Calculated properties

According to HSE06 hybrid DFT, monoclinic HgZnMg₄O₆ (C2/m) has a theoretical band gap of 2.74 eV.
At the DD-r²SCANH level, trigonal K₃ClBr₂ (P3̄m1) shows a theoretical band gap of 7.63 eV.
According to DFT-LDA, rhombohedral BiAlMg₂O₆ (R3) has a theoretical band gap of 1.84 eV.
According to r2SCAN meta-GGA, monoclinic BiSbS₃ (P2₁/m) has a theoretical band gap of 1.18 eV.
At the DFT (PBEsol) level, MnTlAl2 (I4/mmm) (remark: not the ground state) shows a theoretical band gap of 0.00 eV.
When unstrained MgNb2O6 (Pbcn) is measured, the optical gap is 4.2 eV (single crystal, 15 K, optical absorption edge). According to HISS+SOC, monoclinic magnesium niobate (MgNb₂O₆) (C2/m) (at the lattice parameters of MgV₂O₆) has a theoretical band gap of 6.32 eV.
At the optB86b-vdW level, tetragonal GaNiIr₂ (P4/mmm) shows a theoretical band gap of 0.00 eV.
At the MS0 level, tetragonal Pt₄Nb (I4/m) shows a theoretical band gap of 0.00 eV.
At the HSE12 level, AuPSeS (P1) shows a theoretical band gap of 0.67 eV.
At the PBEsol+SOC level, cubic RhIr₃ (Pm3̄m) shows a theoretical band gap of 0.00 eV.
At the DD-r²SCANH level, trigonal Ba₂SF₂ (P3̄m1) (at the lattice parameters of Sr₂SF₂) shows a theoretical band gap of 5.51 eV.
Experimentally, SnAg2BaS4 (I222) has a band gap of 1.88 eV (orthorhombic, single crystal). According to B1WC, orthorhombic SnAg₂BaS₄ (I222) has a theoretical band gap of 1.41 eV.
According to HSE06 hybrid DFT, monoclinic In₅GaN₂Bi₄ (C2) has a theoretical band gap of 0.00 eV.
At the rMS-RPBEl level, cubic IrNbTa₂ (Fm3̄m) shows a theoretical band gap of 0.00 eV.
At the HISS level, cubic GaAgPdHf (F4̄3m) (at the lattice parameters of HfPdCuGa) shows a theoretical band gap of 0.00 eV.
At the r²SCAN0 level, NaPt2Te3 (R-3m) shows a theoretical band gap of 1.48 eV.
At the optB86b-vdW level, CsO3 (P21) (on the lattice of RbO3) shows a theoretical band gap of 0.00 eV.
At the HISS level, monoclinic Hg₂Cd₂S₃Te (Pc) shows a theoretical band gap of 1.53 eV.
According to HSE06+D3, rhombohedral LaFBrI (R3m) has a theoretical band gap of 4.08 eV.
According to HSE06 hybrid DFT, Cu2CrScO4 (P2/m) (on the lattice of Cu2CrGaO4) has a theoretical band gap of 3.35 eV.
According to HISS, monoclinic PdLiCsO₂ (C2/m) has a theoretical band gap of 3.04 eV.
At the r2SCAN meta-GGA level, α′-InAg₃ (uniaxial [111] strain of +1%, laterally clamped) shows a theoretical band gap of 0.00 eV.
According to HSE06 hybrid DFT, rhombohedral Cd₂NH (R3̄m) (at the lattice parameters of Ca₂NH) has a theoretical band gap of 0.00 eV.
At the HSE06 hybrid DFT level, TaWNb (Amm2) shows a theoretical band gap of 0.00 eV.